T′-phase Eu2CuO4: theory against experiment

Lattice constant c
- calculated, PBE: 12.06 Å
- calculated, PBEsol: 11.82 Å
- experiment: 11.903 Å (T', ceramic, sintered 1000 C, argon annealed 875 C)
- experiment: 11.903 Å (X-ray powder diffraction)
- experiment: 11.904 Å (T', ceramic, sintered 1100 C, argon annealed 885 C)

Band gap
- calculated, HSE06: 2.50 eV
- calculated, r2SCAN: 0.22 eV
- calculated, PBE: 0.00 eV
- calculated, r²SCAN+U: 0.50 eV
- calculated, PBEsol: 0.00 eV
- calculated, PW91: 0.00 eV
- experiment: 1.7 eV

Lattice constant a
- calculated, PBE: 3.922 Å
- calculated, PBEsol: 3.866 Å
- experiment: 3.903 Å (T', ceramic, sintered 1100 C, argon annealed 885 C)
- experiment: 3.901 Å (X-ray powder diffraction)

Debye temperature
- calculated, r2SCAN: 426 K
- experiment: 195 K (T', ceramic, for Eu, Eu site only, not whole lattice; sintered 1100 C, Mössbauer line area)
- experiment: 172 K (T', ceramic, for Eu, Eu site only, not whole lattice; sintered 1000 C, Mössbauer line area)